- RbK3Na4S4 (I4mm), +1.8% shear strain between [100] and [001]: r²SCAN ε(0) 8.1
- CaAl2Si2O8 (P-3): GGA-PBEsol ε(0) 6.6; vs expt.: CaAl2Si2O8 (anorthite, P-1): static permittivity = 6.9 (at 1 MHz)
- Be2Zn2Te3Se (Pm, monoclinic): r²SCAN ε(0) 9.3
- BaSr3SbBr5 (Imm2): GGA-PBEsol ε(0) 9.3
- CdGa4P4Se (R3m, rhombohedral), +1% axial strain along [0001] at fixed cross-section: r²SCAN ε(0) 11.7
- calcium metagermanate perovskite (Pnma, orthorhombic), -2.25% (100) biaxial strain, out-of-plane dimension fixed: GGA-PBEsol ε(0) 15.8; vs expt.: CaGeO3 (perovskite, Pnma): static permittivity = 25 (approximate, decompressed high-pressure phase, infrared reflectivity)
- KVOBr3Cl (P1, triclinic), +1.5% equibiaxial strain in (001): r²SCAN (remark: doubtful) ε(0) 6.9
- AgAlO2 (Pna21), -3.6% biaxial strain in the (001) plane, other dimensions held: r²SCAN ε(0) 7.9
- RbGaO2 (I-42d, tetragonal): GGA-PBEsol ε(0) 9.4
- Ba4Y3LuO10 (Cm, monoclinic), -2% equibiaxial strain in (010): GGA-PBEsol ε(0) 17.5
- KRb2P (Fm-3m, cubic): GGA-PBEsol (remark: doubtful) ε(0) 27.0
- MgCdZnSe3 (Cm, monoclinic): GGA-PBEsol (remark: doubtful) ε(0) 9.4
- RbLi2YCl6 (R-3), at 4 GPa: r²SCAN ε(0) 6.5
- Mg5S4Te (I-4m2, tetragonal), +1% equibiaxial strain in (001): GGA-PBEsol ε(0) 7.2
- YAlAs2 (P3m1, trigonal): GGA-PBEsol ε(0) 13.1
- La6MoO12 (R-3, rhombohedral): r²SCAN ε(0) 31.5
- lanthanum phosphate (I41/a, tetragonal): r2SCAN+D3(BJ)-ATM ε(0) 15.6; vs expt.: LaPO4 (P21/c): static permittivity = 11.1 (ceramic, microwave frequency)
- cesium selenide (Fdd2, orthorhombic): r²SCAN ε(0) 8.1
- Ca6ZrSe8 (Fm-3m, cubic), +2.4% (111) biaxial strain, out-of-plane dimension fixed: r²SCAN ε(0) 13.5
- KNa2H3F6 (C2/m, monoclinic): r²SCAN ε(0) 5.6
- Ta2SbAsO10 (P-4): r2SCAN+D3(BJ)-ATM ε(0) 18.9
- anatase-type TaNO, +1.5% equibiaxial strain in (001): r²SCAN ε(0) 40.9
- tin disulfide (Fd-3m, cubic), +1.8% [001]/[110] shear strain: r²SCAN ε(0) 12.6; vs expt.: unstrained SnS2 (P-3m1): static permittivity = 6.2 (along c)
- K3CuO2 (Ibam, orthorhombic): r2SCAN+D3(BJ) ε(0) 10.1
- Cs2TiBr5I (I4mm, tetragonal): r²SCAN ε(0) 7.4
- K2CdSnS4 (I-4, tetragonal), P = 2 GPa: GGA-PBEsol ε(0) 11.5
- Zn2ScGa3O8 (R-3m), on the lattice of Zn2AlGa3O8: GGA-PBEsol ε(0) 11.3
- Ca2MgN6C6O6 (R-3, rhombohedral): r²SCAN ε(0) 10.4
- SrN3Br (P21/m, monoclinic), at the lattice parameters of SrN3Cl: r2SCAN+D3(BJ) ε(0) 7.2
- KLiPtF6 (P312): r²SCAN ε(0) 4.4
- cadmium cyanamide (R-3m, rhombohedral), -0.5% equibiaxial strain in (0001): GGA-PBEsol ε(0) 12.0
- Mg2Cd3SSe4 (R3m): r²SCAN ε(0) 8.4